First-principles data

rVV10 run on Al3VO4Cl4 (Fmm2) finished: Hill shear modulus = 33.88 GPa, modulus of elasticity (Hill average) = 83.22 GPa, largest on-site spin moment = 1.569 Bohr magnetons, Poisson's ratio from the Hill-averaged bulk and shear moduli = 0.228
MACE-MPA-0 (machine-learned potential) run on PbNi₅ (R32, no. 155) finished: Hill shear modulus = 48.25 GPa, modulus of elasticity (Hill average) = 131.0 GPa, elastic stiffness coefficient c11 = 223.6 GPa, elastic stiffness coefficient c12 = 133.7 GPa, elastic stiffness coefficient c13 = 104.8 GPa, elastic stiffness coefficient c33 = 245.6 GPa
PBEsol run on AlTiLaGe₂ (I4̄m2, no. 119) finished: Hill shear modulus = 51.58 GPa, modulus of elasticity (Hill average) = 130.6 GPa, elastic stiffness coefficient c11 = 149.6 GPa, elastic stiffness coefficient c12 = 78.56 GPa, elastic stiffness coefficient c13 = 57.94 GPa, elastic stiffness coefficient c33 = 149.8 GPa
PET-OMat-S (machine-learned potential) run on ordered Hg₀.₅Cd₀.₅S₀.₇₅Te₀.₂₅ (R3m, no. 160) finished: Hill shear modulus = 14.82 GPa, modulus of elasticity (Hill average) = 40.04 GPa, elastic stiffness coefficient c11 = 66.81 GPa, elastic stiffness coefficient c12 = 32.12 GPa, elastic stiffness coefficient c13 = 31.59 GPa, elastic stiffness coefficient c33 = 78.32 GPa
PET-OMAD-S (machine-learned potential) run on B1 BaO finished: Hill shear modulus = 38.11 GPa, modulus of elasticity (Hill average) = 97.32 GPa, elastic stiffness coefficient c11 = 132.6 GPa, elastic stiffness coefficient c12 = 42.68 GPa, elastic stiffness coefficient c44 = 34.13 GPa, highest zone-center phonon frequency of the computed cell = 166.1 cm-1 [measured: shear modulus = 35.4 GPa, C11 = 125.7 GPa (single crystal, 293 K, ultrasonic), C12 = 50 GPa (experimental value quoted from Madelung's handbook), C44 = 34 GPa (single crystal, single-crystal ultrasonics)]
SevenNet-0+D3(BJ) (machine-learned potential) run on HgRbTlTe (F4̄3m, no. 216) finished: Hill shear modulus = 4.89 GPa, modulus of elasticity (Hill average) = 13.74 GPa, elastic stiffness coefficient c11 = 28.53 GPa, elastic stiffness coefficient c12 = 21.80 GPa, elastic stiffness coefficient c44 = 6.28 GPa, Poisson's ratio from the Hill-averaged bulk and shear moduli = 0.405
SevenNet-l3i5 (machine-learned potential) run on W₃Ge₂Si₄ (C222, no. 21) finished: Hill shear modulus = 65.15 GPa, modulus of elasticity (Hill average) = 177.6 GPa, Poisson's ratio from the Hill-averaged bulk and shear moduli = 0.363, isotropic aggregate VP = 5.394 km/s, S-wave velocity of the polycrystalline material = 2.502 km/s, Debye temperature from elastic wave velocities = 345.3 K
PET-OMAD-S (machine-learned potential) run on GaBNP (Pmc2₁, no. 26) finished: Hill shear modulus = 97.85 GPa, modulus of elasticity (Hill average) = 244.4 GPa, Poisson's ratio from the Hill-averaged bulk and shear moduli = 0.249, empirically estimated Vickers hardness = 14.78 GPa, isotropic aggregate VP = 8.093 km/s, S-wave velocity of the polycrystalline material = 4.679 km/s
PET-OMAD-S (machine-learned potential) run on V6CN2 (P312) finished: Hill shear modulus = 130.7 GPa, modulus of elasticity (Hill average) = 335.2 GPa, elastic stiffness coefficient c11 = 417.1 GPa, elastic stiffness coefficient c12 = 164.3 GPa, elastic stiffness coefficient c13 = 185.0 GPa, elastic stiffness coefficient c33 = 404.1 GPa
PET-OMat-S (machine-learned potential) run on ZrPd2 (Fddd) finished: Hill shear modulus = 26.37 GPa, modulus of elasticity (Hill average) = 74.75 GPa, Poisson's ratio from the Hill-averaged bulk and shear moduli = 0.417, isotropic aggregate VP = 4.370 km/s, S-wave velocity of the polycrystalline material = 1.647 km/s, Debye temperature from elastic wave velocities = 215.1 K
PET-OMAD-S (machine-learned potential) run on stannite SnCu₂BeS₄ finished: Hill shear modulus = 33.66 GPa, modulus of elasticity (Hill average) = 88.64 GPa, elastic stiffness coefficient c11 = 108.0 GPa, elastic stiffness coefficient c12 = 68.93 GPa, elastic stiffness coefficient c13 = 65.84 GPa, elastic stiffness coefficient c33 = 107.9 GPa
PET-MAD-S 1.6+D3(BJ) (machine-learned potential) run on Al₂Sr₃O₆ (I4/mmm, no. 139) finished: Hill shear modulus = 78.01 GPa, modulus of elasticity (Hill average) = 195.2 GPa, elastic stiffness coefficient c11 = 208.3 GPa, elastic stiffness coefficient c12 = 139.2 GPa, elastic stiffness coefficient c13 = 61.32 GPa, elastic stiffness coefficient c33 = 239.4 GPa